Computed values

Task: estimate the PBE+D3(BJ) result for In3GaSe3S (P3m1).
Answer: unit cell dimension a 3.925 Å, unit cell dimension c 16.45 Å, density 5.168 g/cc, mean NN distance 2.586 Å, minimum first-shell distance around S 2.545 Å and largest S–ligand distance in the first coordination shell 2.545 Å

Task: estimate the WC result for TiWN2 (P4/mmm).
Answer: computed E_g 0.00 eV

Q: What does GGA-PBEsol give for HfZrWMo3 (R3m) (-3% biaxial strain in the (0001) plane)?
A: The mean density of states in a window of roughly ±0.2 eV centred on E_F is 0.494 states/eV per atom, the energy relative to the unstrained structure is 33.68 meV atom⁻¹ and the ⟨σ_∥⟩ (tension positive) is -10.73 GPa.

Q: What does GGA-PBE give for Al3BSb4 (P-43m) (-1% uniaxial strain along [001])?
A: The energy relative to the unstrained structure is 0.524 meV atom⁻¹ and the longitudinal stress in uniaxial tension (+) or compression (−) is -0.604 GPa.

Q: What does GGA-PBEsol give for KMgAs (P4/nmm) (remark: doubtful)?
A: The hole conductivity effective mass (directional harmonic mean) is 0.631 m₀.

Q: What does PET-OMat-S (machine-learned potential) give for LiGeTaO5 (C2/c) (+1.2% uniaxial strain along [010])?
A: The energy relative to the unstrained structure is 0.864 meV atom⁻¹ and the longitudinal stress in uniaxial tension (+) or compression (−) is 1.764 GPa.

In experiments on AlN (P63mc), the C33 is 395 GPa (wurtzite), the C44 is 124.6 GPa (single crystal, ultrasonic pulse-echo), the Poisson's ratio is 0.25 (ceramic, 298 K), the Knoop hardness is 1200 kgf/mm² (wurtzite, 300 K), the longitudinal speed of sound is 11 km/s and the transverse speed of sound is 6.27 km/s (ceramic, hot pressed, 1% porosity).
Task: estimate the GGA-PBEsol result for wurtzite AlN (P63mc).
Answer: stiffness matrix element C33 353.3 GPa, stiffness matrix element C44 111.0 GPa, Poisson's ratio from the Hill-averaged bulk and shear moduli 0.252, Vickers hardness (empirical model) 17.98 GPa, longitudinal wave speed c_L in a polycrystal 10.51 km s⁻¹ and isotropic aggregate V_S 6.050 km s⁻¹

Task: estimate the PET-OMat-S (machine-learned potential) result for Ga3V3N8 (P-6).
Answer: formation energy per atom -0.48 eV atom⁻¹

Experimentally, Na2S (Fm-3m) has a volume of 23.39 Å³/atom (diffraction).
Q: What does GGA-PBE give for antifluorite Na2S (Fm-3m)?
A: The atomic volume is 23.6 Å3/atom.

Task: estimate the PBE+D3(BJ) result for InGaSe2 (R3m).
Answer: unit cell dimension a 3.894 Å, unit cell dimension c 24.34 Å, density 5.339 g/cc, mean NN distance 2.570 Å, minimum first-shell distance around Ga 2.517 Å and largest Ga–ligand distance in the first coordination shell 2.616 Å

Task: estimate the DFT-LDA result for CuAu-ordered InGaSb2 (P-4m2).
Answer: atomic volume 30.3 Å3/atom

Q: What does GGA-PBE give for AlBN2 (P-4m2) (+2% biaxial strain in the (110) plane)?
A: The computed lowest direct bandgap is 3.072 eV.

Task: estimate the GGA-PBE result for Cd2HgS2Se (P3m1) (+1.6% biaxial strain in the (0001) plane).
Answer: unit cell dimension a 4.345 Å, unit cell dimension c 20.65 Å, density 5.591 g/cc, mean NN distance 2.619 Å, minimum first-shell distance around Cd 2.584 Å and largest Cd–ligand distance in the first coordination shell 2.698 Å

Q: What does HSE06@PBE give for MgZnAl4O8 (F-43m)?
A: The computed E_g is 6.38 eV.

When Co (P63/mmc) is measured, the volume is 11.08 Å³/atom (diffraction).
Task: estimate the EAM (force field) result for hcp Co.
Answer: atomic volume 11.1 Å3/atom

Q: What does SevenNet-l3i5 (machine-learned potential) give for Pb3ZrNb2O9 (P4/mmm)?
A: The lowest zone-center optical phonon frequency (negative if imaginary) is -93.12 cm⁻¹.

Q: What does rev-vdW-DF2 give for VPtTe4 (P2/m) (at 2 GPa)?
A: The net spin moment is 0.26 μB/atom.

Q: What does DFT-LDA give for Ge2SiN4 (P21/m) (+3% biaxial strain in the (001) plane)?
A: The largest N–ligand distance in the first coordination shell is 1.865 Å and the (001) out-of-plane strain is -2.361 %.

Task: estimate the GGA-PBE result for Ba4CaZr5O15 (Cmmm).
Answer: atomic volume 14.9 Å3/atom

Q: What does GGA-PBE give for Bi2ScAlO6 (P4/mmm) (remark: doubtful)?
A: The hole conductivity effective mass (directional harmonic mean) is 1.488 m₀.

Q: What does GGA-PBE give for Mn3Al (I4/mmm) (+2% biaxial strain in the (001) plane)?
A: The net spin moment is 0.28 μB/atom.

Q: What does GGA-PBE give for ZrTiN2 (P4/mmm) (+0.5% uniaxial strain along [001])?
A: The average lateral strain is -0.101 %.

Task: estimate the GFN1-xTB (tight binding) result for wurtzite SiGe (P63mc) (+2.4% biaxial strain in the (10-10) plane, other dimensions held).
Answer: computed lowest direct bandgap 0.992 eV

Q: What does GGA-PBE give for PdNi5Al6 (C2/m) (-1.5% biaxial strain in the (010) plane)?
A: The mean density of states in a window of roughly ±0.4 eV centred on E_F is 0.410 states/eV per atom.

Q: What does MACE-MPA-0 (machine-learned potential) give for CdSc2O4 (Fd-3m)?
A: The lowest zone-center optical phonon frequency (negative if imaginary) is 113.7 cm⁻¹.

Task: estimate the GGA-PBEsol result for InCuO (Cmme) (at 6 GPa).
Answer: unit cell dimension c 3.251 Å, density 7.452 g/cc, mean NN distance 1.993 Å, minimum first-shell distance around In 2.273 Å and largest In–ligand distance in the first coordination shell 2.273 Å

Task: estimate the MS2 result for a sheet of BiSbS3.
Answer: ionisation energy 6.04 eV

Task: estimate the GGA-PBE result for ZrSi2-type HfSi2.
Answer: mean density of states in a window of roughly ±0.2 eV centred on E_F 0.246 states/eV per atom

Q: What does GGA-PBEsol give for LaTeCl (P4/nmm)?
A: The atomic volume is 27.4 Å3/atom.

Task: estimate the PBE+D3(BJ) result for W2MoReS8 (Cm).
Answer: atomic volume 17.3 Å3/atom

Task: estimate the GGA-PBEsol result for MgCdTi2O6 (R3) (+2.4% uniaxial strain along [1-100], other dimensions held).
Answer: computed lowest direct bandgap 3.199 eV

Task: estimate the GGA-PBE result for SrPbAl4Te8 (P422).
Answer: electron effective mass m* 0.27 m₀